DFT results

| compound | space group | case | functional | remark | result | observed |
|---|---|---|---|---|---|---|
| Cs2LaLuS4 | P-3m1 | neutral O interstitial, 32-atom cell | PBEsol | - | calculated max. energy gap near E_F 2.084 eV; calculated energy gap between occupied and unoccupied states 2.084 eV | - |
| GaAlNP | Pmn2_1, #31 | neutral gallium-on-phosphorus antisite (Ga_P), 32-atom supercell | MS-B86bl | - | calculated max. energy gap near E_F 0.269 eV; calculated energy gap between occupied and unoccupied states 0.269 eV | - |
| RuSi4P4 | P1, #1 | - | HSE06 | - | calculated max. energy gap near E_F 2.238 eV; calculated energy gap between occupied and unoccupied states 2.238 eV | band gap = 1.9 eV (powder, diffuse reflectance) |
| chalcopyrite ZnSnP2 | I-42d | In substituting for Zn, 25% In | HSE06 | - | calculated max. energy gap near E_F 1.271 eV; calculated energy gap between occupied and unoccupied states 0.000 eV | undoped ZnSnP2 (chalcopyrite, I-42d): band gap = 1.66 eV (at Γ) |
| Cu2ZnI4 | I-42m, #121 | neutral iodine monovacancy (V_I), 35-atom supercell | HSE06 | - | calculated max. energy gap near E_F 1.307 eV; calculated energy gap between occupied and unoccupied states 1.307 eV; total spin magnetic moment of the cell 1 μ_B; highest spin magnetic moment among all atomic sites 0.277 μ_B | Cu2ZnI4 (I-42m): band gap = 3.1 eV (film, optical absorption) |
| B5N3P2 | Imm2, #44 | - | HSE06 | - | calculated max. energy gap near E_F 0.940 eV; calculated energy gap between occupied and unoccupied states 0.940 eV | - |
| OsHCl6 | C2/m, #12 | manganese-on-osmium substitution (Mn_Os), 1 out of 4 | rVV10 | - | calculated max. energy gap near E_F 0.346 eV; calculated energy gap between occupied and unoccupied states 0.000 eV | - |
| MgHOF | Pnma | Cl substituting for O, 1 in 8 | HSE06 | - | calculated max. energy gap near E_F 5.829 eV; calculated energy gap between occupied and unoccupied states 0.000 eV | - |
| SiSTe | P-1, #2 | antimony-on-silicon substitution (Sb_Si), 1 out of 12 | rev-vdW-DF2 | - | calculated max. energy gap near E_F 1.027 eV; calculated energy gap between occupied and unoccupied states 0.000 eV | - |
| kesterite-type Cu2ZnGeS4 | - | rhenium-on-copper substitution (Re_Cu) (site 1 of 2), 1 out of 10 | LDA | - | calculated max. energy gap near E_F 0.207 eV; calculated energy gap between occupied and unoccupied states 0.000 eV | undoped Cu2ZnGeS4 (I-4): band gap = 2.11 eV (10 K, optical transmission) |
| MnV2ZrO6 | R3, #146 | neutral manganese-on-zirconium antisite (Mn_Zr), 40-atom supercell | GW (G₀W₀@r2SCAN) | doubtful | calculated max. energy gap near E_F 0.876 eV; calculated energy gap between occupied and unoccupied states 0.876 eV | - |
| Hf2Zr2S3Se5 | Pm, #6 | - | HSE06+D3(BJ) | - | calculated max. energy gap near E_F 1.090 eV; calculated energy gap between occupied and unoccupied states 1.090 eV | - |
| SrSn2Te3 | P-3m1 | - | HSE06 | - | calculated max. energy gap near E_F 1.073 eV; calculated energy gap between occupied and unoccupied states 1.073 eV | - |
| Ag3VSe4 | Pmn2_1, #31 | hafnium-on-vanadium substitution (Hf_V), 1 out of 4 | OFR2 | - | calculated max. energy gap near E_F 0.545 eV; calculated energy gap between occupied and unoccupied states 0.000 eV | - |
| SrSbAsO6 | P312, #149 | - | DD-r2SCANH | - | calculated max. energy gap near E_F 6.710 eV; calculated energy gap between occupied and unoccupied states 6.710 eV | - |
| Sn3O4 | P21/c | Ag substituting for Sn (3-fold site), 1 in 12 | r2SCAN+rVV10 | - | calculated max. energy gap near E_F 0.557 eV; calculated energy gap between occupied and unoccupied states 0.000 eV | Sn3O4 (P21/c): band gap = 2.46 eV (powder, nanostructure, UV-vis diffuse reflectance) |